First-principles data

Calculations on orthorhombic ReCoOsB2 in Imm2 with r²SCAN yield a bulk modulus of 376 GPa.
Calculations on AlOF in Pmmn (compare: mixture) with RPBE yield a volume in RPBE of 12.63 Å³ per atom and a formation energy in RPBE of -3.029 eV per atom.
Calculations on rhombohedral Li10Cu2BN5 in R-3m (compare: mixture) with PBEsol against the same mixture yield an energy in PBEsol above the mixture of its competing phases of 45 meV per atom.
With r²SCAN, we obtain for SrLa3Al8 in P3m1 a volume of 23 Å³/atom.
Calculations on cubic Ti6OsAs in Pm-3 with GGA-PBE yield a formation energy of -0.4 eV/atom.
Calculations on orthorhombic CsAgCd2F6 in Pmc21 with r2SCAN+rVV10 yield a density of 5.97 g/cm³ and a cohesive energy of 3.51 eV/atom.
Calculations on Mn3NiZnGa in P3m1 with r²SCAN yield a magnetic moment of 2.0 μB/atom.
With r2SCAN+rVV10, we obtain for rhombohedral K2Mg(SeO3)2 in R-3m a volume of 15 Å³/atom.
With HSE, we obtain for NaSbTe2 in C2/c a calculated least direct gap of 0.77 eV. In experiments on NaSbTe2 (alloy, Fm-3m), the band gap is 0.47 eV.
With r²SCAN, we obtain for ScReSi in P-62m a magnetic moment of 0.0 μB/atom.
With r2SCAN+D4, we obtain for ZnCN2 in P63/mmc a magnetic moment of 0.0 μB/atom.
With GGA-PBE, we obtain for stannite Cu2CoSnS4 a volume of 20 Å³/atom. As measured, it has a volume of 19.63 Å³/atom (diffraction).